| Compound | Symmetry | System | Theory | Result | experimental value |
|---|---|---|---|---|---|
| MgCd2SeTe2 | Cm | neutral Te vacancy (site 2 of 4), 36-atom cell | DFT (LDA) | theoretical widest gap near the Fermi level 1.356 eV; theoretical gap between filled and empty levels 1.356 eV | - |
| Y2GeO5 | C2/c, monoclinic | copper-on-germanium substitution (Cu_Ge), sublattice concentration 1/4 | DFT-HSE06 | theoretical widest gap near the Fermi level 3.357 eV; theoretical gap between filled and empty levels 1.984 eV; net spin moment of the cell 3 μB; largest spin moment on one atom 1.045 μB | - |
| chalcopyrite MgSiAs2 | I-42d, tetragonal | tin-on-arsenic substitution (Sn_As), 5% Sn doping | DFT-HSE06 | theoretical widest gap near the Fermi level 0.774 eV; theoretical gap between filled and empty levels 0.774 eV; net spin moment of the cell 1 μB; largest spin moment on one atom 0.204 μB | undoped MgSiAs2 (I-42d): optical gap 1.83 eV (at an unstated temperature) |
| Fr2AgSbCl6 | Fm-3m, cubic | - | DFT-PBEsol | theoretical widest gap near the Fermi level 1.147 eV; theoretical gap between filled and empty levels 1.147 eV | - |
| Cd2Zn3O5 | Imm2, orthorhombic | silver-on-cadmium substitution (Ag_Cd), sublattice concentration 1/6 | DD-RSH-CAM | theoretical widest gap near the Fermi level 1.918 eV; theoretical gap between filled and empty levels 1.918 eV; net spin moment of the cell 1 μB; largest spin moment on one atom 0.412 μB | Cd0.4Zn0.6O (alloy, wurtzite, P63mc): optical gap 2.95 eV (direct, electrodeposited polycrystalline film, optical transmission) |
| BaSr2O3 | Immm, orthorhombic | calcium-on-barium substitution (Ca_Ba), 20% Ca doping | DD-r2SCANH | theoretical widest gap near the Fermi level 5.352 eV; theoretical gap between filled and empty levels 5.352 eV | - |
| Ba2CaS3 | P-3m1, trigonal | - | DFT-HSE06 | theoretical widest gap near the Fermi level 3.077 eV; theoretical gap between filled and empty levels 3.077 eV | - |
| Sr2LaTaO6 | P21/c, monoclinic | neutral vacant oxygen site (Va_O) (site 1 of 3), 40 atoms/cell | r2SCAN+D3(BJ)-ATM | theoretical widest gap near the Fermi level 3.320 eV; theoretical gap between filled and empty levels 0.909 eV | - |